When MnP-type NiSi (Pnma) (-2% uniaxial strain along [001]) is calculated with PET-OMat-S (machine-learned potential), the energy difference ΔE with respect to the unstrained lattice is 1.151 meV per atom and the uniaxial tensile stress (negative in compression) is -1.612 GPa. When Li₆Pb₅Al intermetallic (P3m1, trigonal) (on the lattice of Li6In5Al) is calculated with GGA-PBE, the mean nearest-neighbour (NN) spacing is 2.849 Å and the mean radius of the first coordination shell around the lead site is 3.095 Å. We ran GGA-PBEsol on niobium tungsten oxide (Nb₃WO₈) (Cmmm, orthorhombic) (+2% biaxial strain in the (010) plane, other dimensions held) and found that its calculated VBM–CBM gap is 0.00 eV. When CsGaOSe (Pmm2, orthorhombic) is calculated with PW91 (remark: doubtful: it includes the strain energy of another functional's geometry), the ΔEf is -1.08 eV atom⁻¹. We ran r²SCAN on NaMgNdHg intermetallic (F4̄3m, cubic) (+2% uniaxial strain along [001], other dimensions held) (remark: not the ground state) and found that its average DOS within approximately ±0.2 eV of the Fermi level is 1.845 states/eV per atom, its Fermi velocity averaged over the Fermi surface is 1.728 10⁵ m/s, its spin polarisation near the Fermi level is 49.07 %, its maximum local spin moment is 3.297 μ_B, its energy difference ΔE with respect to the unstrained lattice is 0.507 meV per atom and its uniaxial tensile stress (negative in compression) is 0.545 GPa. We ran PET-OMat-S+D3(BJ) (machine-learned potential) on BaMg2P2 (P-3m1) (+1.5% biaxial strain in the (0001) plane) and found that its volume is 25.0 Å³/atom. We ran GGA-PBEsol on AgAsF₄ (Cmmm, orthorhombic) (at 8 GPa) and found that its volume is 14.1 Å³/atom. When Ti₂Si₄C₅ (R3̄m, rhombohedral) (on the lattice of Zr2Si4C5) is calculated with rVV10, the mean nearest-neighbour (NN) spacing is 2.004 Å and the mean distance d_avg of the 6 nearest atoms from the Ti site is 2.331 Å. In experiments on SiC (6H, P63mc), the hole mass is 1 m_e (p-type, Hall measurements). When 24R-silicon carbide (+3.6% shear strain between [0001] and [1-100]) is calculated with GFN1-xTB (tight binding), the hole conductivity effective mass (directional harmonic mean) is 0.918 m_0. We ran PET-OMat-S (machine-learned potential) on InGa2As3 (I-4m2) and found that its C44 is 39.97 GPa, its ν_VRH is 0.262, its theoretical Vickers hardness (Hv, empirical model) is 4.703 GPa, its speed of sound (longitudinal, polycrystalline) is 4.330 km s⁻¹, its aggregate shear-wave velocity VS is 2.458 km s⁻¹ and its Debye temperature ΘD from the average sound velocity is 275.6 K. In the lab, TiCr2 (P63/mmc) shows a volume of 14.05 Å³/atom (diffraction). When C14 TiCr2 (P63/mmc) is calculated with GGA-PBE, the volume is 13.4 Å³/atom. When barium zirconium ruthenium oxide (Ba₃ZrRu₂O₉) (P4/mmm, tetragonal) is calculated with GGA-PBEsol, the average DOS within approximately ±0.4 eV of the Fermi level is 0.385 states/eV per atom, the spin polarisation near the Fermi level is -10.63 % and the maximum local spin moment is 1.266 μ_B.